At the hybrid DFT (HSE06) level, orthorhombic InRbO2 (No. 61) shows a volume per atom of 19.7 Å³/atom.
According to r2SCAN+U, trigonal Ni4Co2O7 (No. 164) has a volume per atom of 9.4 Å³/atom.
According to DFT (r2SCAN), tetragonal PbAl2Pd2Ir (No. 123) has a volume per atom of 16.1 Å³/atom.
According to DFT (r2SCAN), monoclinic Zn2Mg3O5 (No. 12) has a volume per atom of 9.5 Å³/atom.
According to hybrid DFT (HSE06), SrCaAgIO6 (P21) has a volume per atom of 14.0 Å³/atom.
According to hybrid DFT (HSE06), monoclinic ReNaO3 (No. 11) has a volume per atom of 11.1 Å³/atom.
According to DFT (r2SCAN), rhombohedral Mg2NaKH6 (No. 155) has a volume per atom of 12.0 Å³/atom.
At the DFT (r2SCAN) level, Zn7BeTeSe7 (P3m1) shows a volume per atom of 22.8 Å³/atom.
At the DFT (r2SCAN) level, orthorhombic PdMgCa (No. 62) shows a volume per atom of 22.4 Å³/atom.
According to DFT (r2SCAN), hexagonal Al26YbB54 (No. 191) has a volume per atom of 8.6 Å³/atom.
At the hybrid DFT (HSE06) level, trigonal Pb3LiSiSe4Br3 (No. 156) shows a volume per atom of 39.8 Å³/atom.
According to r2SCAN+rVV10, orthorhombic AlInLuTl3Cl18 (No. 18) has a volume per atom of 27.9 Å³/atom.
According to DFT (r2SCAN), rhombohedral B2TeO6 (No. 148) has a volume per atom of 11.6 Å³/atom.
At the DFT (r2SCAN) level, SnS (P213) shows a volume per atom of 27.6 Å³/atom. In the lab, SnS (Pnma) shows a volume of 24.19 Å³/atom (diffraction).
According to DFT (r2SCAN), tetragonal MnBa3O5 (No. 140) has a volume per atom of 17.3 Å³/atom.
At the r2SCAN+rVV10 level, rhombohedral Al2In2CuF15 (No. 167) shows a volume per atom of 11.7 Å³/atom.